DFT results

LDA run on rhombohedral Bi2CaS4 (R-3m, #166) finished: bulk modulus B = 49 GPa
LAK run on tetragonal Ge (P43212, #96), -1.5% biaxial strain in the (001) plane finished: average volume per atom = 22.0 A^3/atom; vs experimental value: unstrained Ge (P43212): volume 20.45 Å³/atom (diffraction)
PET-OMAD-S (machine-learned potential) run on Sr2ZrAlO6 (Fm-3m) finished: isotropic shear modulus μ (Hill approximation) = 76.06 GPa, Young's modulus (Voigt–Reuss–Hill average) = 196.4 GPa, C11 = 286.1 GPa, C12 = 91.66 GPa, C44 = 64.50 GPa, νH = 0.291
HSE06 run on hexagonal TiZrB4 (P6/mmm, #191), 1 + 1 superlattice finished: near-Fermi-level density of states (DOS, window half-width ≈ 0.4 eV) = 0.103 states/eV per atom
PBEsol run on trigonal IrLiRb2Br6 (P-3m1, #164) finished: static εr = 8.3
PBEsol run on trigonal Sc3C2 (P-3m1, #164), at 15 GPa finished: average volume per atom = 12.9 A^3/atom
LAK run on Sr2SiO4 (I4/mmm) finished: directionally averaged hole effective mass (harmonic mean) = 1.148 mₑ
PBEsol run on monoclinic In2Cu2SO3 (Cm, #8) finished: νH = 0.359, polycrystalline longitudinal sound velocity = 4.391 km/s, transverse sound velocity vt of the polycrystalline aggregate = 2.060 km/s, θD from elastic constants = 283.3 K